DFT results

Th4LaN5 (310) (#87) was studied in r²SCAN+rVV10, where its work function equals 2.5 eV.
A neutral Co vacancy defect in Co3Mn4 (#148) (Co-rich) was studied in r2SCAN, where its formation energy equals 2.4 eV.
In experiments on Lu3Ga5O12 (Ia-3d), the optical gap is 5.53 eV (295 K, absorption onset). LuGG garnet was studied in HSE06, where its computed band gap equals 5.2 eV.
Within r²SCAN+rVV10, the (01-1) surface of Hg8Zn3ReTe12 (P1) is found to have a surface energy of 0.3 J/m².
Ni2TbGe2 (#139) was studied in r2SCAN (remark: 4f moments left out), where its net magnetic moment equals 0.0 μB per atom.
Bi2Ge2Se5 (#164) was studied in r²SCAN+rVV10, where its net magnetic moment equals 0.0 μB per atom.
Within r2SCAN, MgSr2BaSi2O8 (10-10) (#164) is found to have a surface energy of 1.2 J/m².
Within r2SCAN, Pt8Te (211) (#139) is found to have a surface energy of 1.1 J/m².
Within r2SCAN, CuBSeS (#9) is found to have a shear modulus of 61 GPa and a Young's modulus of 154 GPa.
In experiments on GaAs0.5P0.5 (alloy, F-43m), the band gap is 2.05 eV. Within DD-RSH-CAM with spin-orbit coupling, CuPt-ordered GaAs0.5P0.5 is found to have a computed band gap of 1.8 eV.
Within r2SCAN, TmSc(BO3)2 (R-3) is found to have a volume of 11 Å³ per atom.
Within r²SCAN+rVV10, the (201) surface of BaZr(AsO4)2 (C2/m) is found to have a surface energy of 0.7 J/m².
AuEu3 (#62) was studied in r2SCAN, where its bulk modulus equals 25 GPa.
W7ScS16 (#187) was studied in HSE06+D3, where its computed band gap equals 0.0 eV.
Within HSE06, magnesium dinitrate (#205) is found to have a net magnetic moment of 0.0 μB per atom.
Within r2SCAN, N in an interstitial position in MgLaGeSi (#141) is found to have a binding energy of one added N atom of 1.74 eV, a volume that one added N atom takes up of 3.2 Å³ and a change of the cell's net moment with one N atom added of 0.00 μB.
Within r2SCAN, Sc6As5Se (#12) is found to have a volume of 20 Å³ per atom.
Within r2SCAN, VSr11Ba24O36 (#1) is found to have a bulk modulus of 76 GPa.
Within r2SCAN, RuZr6O (100) (#2) is found to have a work function of 3.2 eV.
Within r²SCAN+rVV10, ThGeS (#139) is found to have a bulk modulus of 109 GPa.
BeZn2Te3 (010) (#9) was studied in HSE06, as a correction to r²SCAN+rVV10, where its ionisation energy by HSE06 equals 5.63 eV and its electron affinity by HSE06 equals 2.81 eV.
Within r2SCAN, LaGeBi (041) (#63) is found to have a surface energy of 0.7 J/m².
GaHg2CuS4 (#121) (no spin) was studied in HSE06, where its formation energy equals -0.5 eV per atom.
Within r²SCAN+U, AlCo16Ca3O32 (#5) is found to have a volume of 11 Å³ per atom.